Calculated properties

| formula | space group | case | experiment | method | atomic volume [Å3/atom] |
|---|---|---|---|---|---|
| magnesium rhenium fluoride MgReF6 | R-3, rhombohedral | - | - | r2SCAN | 13.1 |
| iron nickel hydride Fe2Ni4H | Cmmm, orthorhombic | - | - | r2SCAN | 9.7 |
| nickel rhodium antimonide NiRh2Sb3 | P6_3/mmc, hexagonal | - | - | r2SCAN+rVV10 | 18.3 |
| bismuth copper indium telluride BiCu2InTe4 | Pm, monoclinic | - | - | r2SCAN+rVV10 | 29.6 |
| titanium chromium cobalt silicide Ti3CrCo4Si4 | Pmc2_1, orthorhombic | - | - | r2SCAN | 12.6 |
| Ti4Mn2C5As | P6_3/mmc, hexagonal | - | - | PBEsol | 10.1 |
| Fe2Pt3Si | C2/m | - | - | r2SCAN | 14.0 |
| Mg3Fe9O16 | I-42d | - | - | r2SCAN+U | 10.9 |
| LaNiO2 | P4/mmm | - | - | r2SCAN | 13.1 |
| CsGeI3 | R3m | - | volume = 42.79 Å³/atom (293 K, diffraction) | r2SCAN | 44.6 |
| VO2·H2O | C2/c, monoclinic | - | - | r2SCAN+U | 11.1 |
| TiCu4As2P2 | R-3m | - | - | r2SCAN+rVV10 | 15.6 |
| Cu5O4F | P1, triclinic | - | - | r2SCAN+rVV10 | 10.8 |
| MgSn2As2 | R-3m | no spin | - | r2SCAN+rVV10 | 23.7 |
| tin niobium fluoride SnNbF6 | P-1, triclinic | - | - | HSE06+D3 | 16.9 |
| Zn4CO | P1 | - | - | r2SCAN | 13.6 |